Crystal	Space group	Theory	Result	lab value
ZnIn₂TeS₃	P1	r2SCAN+rVV10	calculated least direct gap 1.52 eV; calculated band gap with spin-orbit coupling 1.48 eV	-
BaTiS₄	C2/c	DFT-HSE06	calculated least direct gap 2.40 eV; calculated band gap with spin-orbit coupling 2.25 eV	-
Pb₂NiPaS₅	Cmc2₁	DFT-r2SCAN	calculated least direct gap 0.47 eV; calculated band gap with spin-orbit coupling 0.42 eV	-
PdCrBr₆	C2/m	r2SCAN+U+rVV10	calculated least direct gap 0.43 eV	-
Bi₃InSe₆	R3m	GW (G0W0 from r2SCAN)	calculated least direct gap 1.05 eV; quasiparticle weight at valence top 0.76; quasiparticle weight at conduction bottom 0.79; calculated band gap with spin-orbit coupling 0.44 eV; calculated least direct gap with spin-orbit coupling 0.44 eV	Bi1.5In0.5Se3 (alloy, R-3m): band gap = 0.6 eV (film, optical)
CaMnGe	P4/nmm	DFT-HSE06	calculated least direct gap 0.60 eV	-
RbCoF3	Cmcm	r2SCAN+U	calculated least direct gap 3.87 eV	-
Na2SrAl4Si4O16	Iba2	DFT-HSE06	calculated least direct gap 6.63 eV; calculated band gap with spin-orbit coupling 6.63 eV	-
Y₃O₂(SeO₃)₂Cl	Pnma	DFT-HSE06	calculated least direct gap 5.87 eV; calculated band gap with spin-orbit coupling 5.85 eV	-
La2SeS2	Immm	DFT-HSE06	calculated least direct gap 3.06 eV; calculated band gap with spin-orbit coupling 2.99 eV	-
YBS3	P21/c	DFT-HSE06	calculated least direct gap 2.99 eV; calculated band gap with spin-orbit coupling 2.86 eV	-
Bi4Cu3V2O14	P-1	DFT-HSE06	calculated least direct gap 3.63 eV; calculated band gap with spin-orbit coupling 3.52 eV	-